Simulation summary

Calculations on ordered InP$_{0.5}$Sb$_{0.5}$ [R3m, no. 160] with PBEsol yield a volume of 29.9 Å³ per atom.
With PET-OMat-S (machine-learned potential), we obtain for MgCu$_3$O$_4$ [Pm, no. 6] a volume of 11.7 Å³ per atom.
Calculations on HgCd$_2$S$_2$Se [P3m1, no. 156] with Stillinger-Weber (force field) yield a volume of 25.9 Å³ per atom.
Calculations on Zr$_3$CN [R-3, no. 148] (+0.8% uniaxial strain along [0001]) with PET-MAD-S 1.6 (machine-learned potential) yield a volume of 15.0 Å³ per atom.
Calculations on InAlAsP [Pmm2] with PET-OMat-S (machine-learned potential) yield a volume of 24.8 Å³ per atom.
Calculations on wurtzite cadmium(II) selenide [P6$_3$mc, no. 186] with LAK yield a volume of 30.5 Å³ per atom. Experiment gives it a volume of 28.05 Å³/atom (diffraction).
With PBE, we obtain for NbSi$_5$C$_6$ [P3m1, no. 156] a volume of 11.1 Å³ per atom.
Calculations on boron orthophosphate [P1, no. 1] (-1% biaxial strain in the (001) plane) with PBEsol yield a volume of 9.9 Å³ per atom. In the lab, unstrained BPO4 (P3121) shows a volume of 9.48 Å³/atom (diffraction).
With r2SCAN, we obtain for CaTiMoO6 [P312] (-2% uniaxial strain along [0001]) a volume of 12.5 Å³ per atom.
Calculations on Sn$_2$GeC [P-4m2, no. 115] (+1% biaxial strain in the (001) plane) with PET-OMat-S (machine-learned potential) yield a volume of 22.9 Å³ per atom.
With r2SCAN+rVV10, we obtain for InBNP [P3m1, no. 156] a volume of 14.8 Å³ per atom.
Calculations on rock-salt TiN [Fm-3m] with r2SCAN yield a volume of 9.5 Å³ per atom. Measurements on TiN (Fm-3m) find a volume of 9.51 Å³/atom (diffraction).
With SevenNet-0+D3(BJ) (machine-learned potential), we obtain for W3MoS8 [P-6m2] (at 3 GPa) a volume of 16.6 Å³ per atom.
Calculations on ordered W$_{0.8}$Mo$_{0.2}$N [Cm, no. 8] with CHGNet 0.3.0 (machine-learned potential) yield a volume of 10.4 Å³ per atom.
Calculations on ordered Si$_{0.5}$Ge$_{0.5}$ [P-6m2, no. 187] with Tersoff (force field) yield a volume of 21.3 Å³ per atom.
Calculations on titania [P3$_1$21, no. 152] with PET-OMAD-S (machine-learned potential) yield a volume of 19.6 Å³ per atom. In experiments on TiO2 (P42/mnm), the volume is 10.39 Å³/atom (300 K, diffraction).
Calculations on HfZr$_2$N$_3$ [I4/mmm, no. 139] with PBEsol yield a volume of 11.7 Å³ per atom.
With LDA, we obtain for rocksalt vanadium mononitride a volume of 8.3 Å³ per atom. In the lab, VN (Fm-3m) shows a volume of 8.79 Å³/atom (diffraction).
With PBEsol, we obtain for Ba$_2$Zr$_2$Ti$_3$O$_{12}$ [R-3, no. 148] (+3% uniaxial strain along [11-20]) a volume of 12.7 Å³ per atom.
With PET-OMAD-S (machine-learned potential), we obtain for Sn$_2$GeSe$_3$ [P-3m1, no. 164] (-3% biaxial strain in the (10-10) plane) a volume of 24.0 Å³ per atom.
With PBE, we obtain for MgCd$_2$S$_2$Se [P3m1, no. 156] a volume of 26.3 Å³ per atom.
Calculations on ordered Zr$_{0.25}$Ti$_{0.75}$Si$_{0.5}$Ge$_{0.5}$ [Pmm2, no. 25] with PBE yield a volume of 16.4 Å³ per atom.
Calculations on Sn3GeSi2N8 [Pm] with PET-MAD-S 1.6 (machine-learned potential) yield a volume of 13.4 Å³ per atom.
With PET-OMat-S (machine-learned potential), we obtain for lanthanum aluminum germanide [I4$_1$md, no. 109] a volume of 23.7 Å³ per atom. In the lab, it shows a volume of 23.23 Å³/atom (diffraction).
With revPBE+D3(BJ), we obtain for Ag [Fm-3m] (+2% uniaxial strain along [001]) a volume of 16.7 Å³ per atom. Measurements on unstrained Ag (Fm-3m) find a volume of 17.05 Å³/atom (293 K, diffraction).
With MACE-MPA-0 (machine-learned potential), we obtain for HfTi$_2$VO$_8$ [Pmmm, no. 47] (+2% uniaxial strain along [001]) a volume of 11.3 Å³ per atom.
Calculations on ordered ZnSn$_{0.25}$Ge$_{0.25}$Si$_{0.5}$N$_2$ [P1, no. 1] (-1% biaxial strain in the (001) plane) with PBE yield a volume of 11.5 Å³ per atom.
With PBE, we obtain for Au$_4$PbSiSb$_4$ [Amm2, no. 38] a volume of 26.8 Å³ per atom.
Calculations on Co2SiO4 [Fd-3m] (at 12 GPa) with rigid-ion Morse (force field) yield a volume of 9.1 Å³ per atom. When Co2SiO4 (Pnma) at ambient pressure is measured, the volume is 10.56 Å³/atom (300 K, diffraction).
Calculations on zirconium(IV) selenide [P4$_2$/nmc, no. 137] with vdW-DF-cx yield a volume of 23.9 Å³ per atom.
With LDA, we obtain for 4H-carborundum [P6$_3$mc, no. 186] (-1% biaxial strain in the (11-20) plane) a volume of 10.1 Å³ per atom. Experimentally, unstrained SiC (R3m) has a volume of 10.34 Å³/atom (diffraction).
Calculations on ordered Mg$_{0.5}$Zn$_{1.5}$PbSe$_3$ [P31m, no. 157] with r2SCAN yield a volume of 28.0 Å³ per atom.